Calculated properties

With DFT-LDA, we obtain for MnFe2Al in Fm-3m, No. 225 (remark: not the ground state; without LO-TO splitting) a highest Γ-point phonon frequency of 393 cm-1.
Calculations on AgHg2AlS4 in I-42m, No. 121 with r2SCAN meta-GGA (remark: without LO-TO splitting) yield a highest Γ-point phonon frequency of 423 cm-1.
Calculations on Be2Zn3S4Te in R3m, No. 160 with r2SCAN meta-GGA (remark: without LO-TO splitting) yield a highest Γ-point phonon frequency of 612 cm-1.
With r2SCAN meta-GGA, we obtain for ZrPt3Si2 in P6/mmm, No. 191 (remark: without LO-TO splitting) a highest Γ-point phonon frequency of 423 cm-1.
Calculations on SiGe3 in I-42d, No. 122 with PET-OMAD-S (machine-learned potential) (remark: without LO-TO splitting) yield a highest Γ-point phonon frequency of 388 cm-1.
With r2SCAN meta-GGA, we obtain for Y2Ag3 in I4/mmm (remark: without LO-TO splitting) a highest Γ-point phonon frequency of 157 cm-1.
Calculations on AlB3N4 in P-4m2, No. 115 with GGA-PBEsol (remark: without LO-TO splitting) yield a highest Γ-point phonon frequency of 1161 cm-1.
With MACE-MPA-0 (machine-learned potential), we obtain for Mn2AlSi2 in P-3m1 (remark: not the ground state; without LO-TO splitting) a highest Γ-point phonon frequency of 368 cm-1.
Calculations on CdSiPBi in I212121, No. 24 with PET-OMat-S (machine-learned potential) (remark: without LO-TO splitting) yield a highest Γ-point phonon frequency of 393 cm-1.
Calculations on wurtzite indium antimonide in P63mc, No. 186 (+1.5% [0001] uniaxial strain, lateral dimensions fixed) with PET-OMat-S (machine-learned potential) (remark: without LO-TO splitting) yield a highest Γ-point phonon frequency of 160 cm-1. In the lab, unstrained InSb (F-43m) shows a highest zone-centre phonon of 184.8 cm⁻¹.
Calculations on Hg2Zn2STe3 in Pm, No. 6 with r2SCAN meta-GGA (remark: without LO-TO splitting) yield a highest Γ-point phonon frequency of 236 cm-1.
With GGA-PBEsol, we obtain for Ag2Zn3Al in R-3m, No. 166 (remark: without LO-TO splitting) a highest Γ-point phonon frequency of 384 cm-1.